First-principles data

PET-OMAD-S (machine-learned potential) gives Pb₃SnS₄ (R3̄m) an E_form of -0.5 eV per atom.

RS-DDH predicts that MgCdS2 (P3m1) (-2% uniaxial strain along [1-100]) has a calculated min. direct gap of 3.304 eV.

DFT (PBEsol) gives Sr₂TaNbF₁₄ (Pm) ((001) plane strained biaxially by +0.75%) a cell volume per atom of 13 A^3/atom.

GFN1-xTB (tight binding) gives In₄AlN₅ (Imm2) a frequency of the lowest Γ-point optical mode (negative values denote imaginary frequencies) of 60.62 cm-1.

DFT (PBEsol) predicts that NaAg₂ScCl₆ (R3̄) (uniaxially strained by +2% along [11̄00], zero transverse strain) has a strain-induced change in total energy of 1.203 meV per atom and an axial stress under uniaxial loading (tensile positive) of 0.811 GPa.

MACE-MPA-0+D3(BJ) (machine-learned potential) gives Rb₂CaCd₂O₄ (C2/m) (remark: without LO-TO splitting) an ω_max(Γ) of 466 cm-1.

r2SCAN meta-GGA gives Cs₂AgBiBr₆ double perovskite (under 4 GPa) a calculated min. direct gap of 2.713 eV. Measurements on Cs2AgBiBr6 (Fm-3m) find a smallest direct gap of 2.5 eV (film, optical absorption).

r2SCAN meta-GGA gives Cd₂Hg₂ZnS₅ (R3m) a frequency of the lowest Γ-point optical mode (negative values denote imaginary frequencies) of 18.99 cm-1, a lattice thermal conductivity (κ_xx + κ_yy + κ_zz)/3 at room temperature of 1.129 W/(m·K), a basal-plane (⊥ c) lattice thermal conductivity at room temperature of 1.386 W/(m·K) and an average κ_L at room temperature (isotopically pure) of 1.140 W/(m·K).

TASK gives Ag₂In₂TeSe₃ (C2) a harmonic mean of the directional hole effective masses of 0.294 mₑ.

DFT (PBEsol) predicts that Ru (Fm3̄m) has an electronic DOS in a window of about ±0.4 eV centered on the Fermi energy of 1.082 states/eV per atom, a G_Hill of 198.2 GPa, a VRH-averaged elastic modulus E of 498.7 GPa, an elastic modulus C11 of 520.4 GPa, an elastic modulus C12 of 256.0 GPa and an elastic modulus C44 of 259.9 GPa. In the lab, Ru (P63/mmc) shows a shear modulus of 175 GPa (298 K) and a Young's modulus of 430 GPa.

DFT (PBEsol) predicts that kesterite Cu₂ZnSnSe₄ ((001) plane strained biaxially by +2%) has a cell volume per atom of 23 A^3/atom. In experiments on unstrained Cu2ZnSnSe4 (I-42m), the volume is 22.93 Å³/atom (diffraction).

HISS+SOC gives MoIrGe (F4̄3m) a frequency of the lowest Γ-point optical mode (negative values denote imaginary frequencies) of 211.2 cm-1.

r2SCAN meta-GGA gives MgAg₂SnSe₄ (P4̄2m) (uniaxial strain ε = +3% along [001]) a frequency of the lowest Γ-point optical mode (negative values denote imaginary frequencies) of 17.93 cm-1.

SCAN+rVV10 gives ScGaAlN₃ (Imm2) (uniaxially strained by +1.5% along [010], zero transverse strain) a strain-induced change in total energy of 2.395 meV per atom and an axial stress under uniaxial loading (tensile positive) of 4.904 GPa.

PET-MAD-S 1.6 (machine-learned potential) predicts that TiPt₂In (P4/mmm) has a frequency of the lowest Γ-point optical mode (negative values denote imaginary frequencies) of 48.68 cm-1.

PET-OMat-S (machine-learned potential) predicts that ZrAuIn₂ (P4/mmm) (remark: without LO-TO splitting) has an ω_max(Γ) of 190 cm-1.